Computed values

## In5NP4 (space group R3m, #160), uniaxially strained by -3% along [0001]
GGA-PBEsol results
E(ε) − E(0): 7.599 meV atom⁻¹
uniaxial stress σ (positive in tension): -3.420 GPa

## bcc tungsten, uniaxially strained by +1.5% along [110]
OFR2 results
density of states N(E) averaged over approximately EF ± 0.2 eV: 0.443 states/eV per atom
mean carrier speed at the Fermi energy: 8.142 10⁵ m/s
unscreened plasma energy averaged over polarisation directions: 7.530 eV
ρ0λ averaged over transport directions: 8.462 10⁻¹⁶ Ω m²
E(ε) − E(0): 3.940 meV atom⁻¹
uniaxial stress σ (positive in tension): 5.470 GPa
observed: W (Im-3m): product of resistivity and mean free path = 10.1 10⁻¹⁶ Ω m² (film, by Fuchs' model, Fuchs-Sondheimer fit of resistivity against thickness); unstrained W (Im-3m): plasma energy = 7 eV (infrared surface-wave interferometry)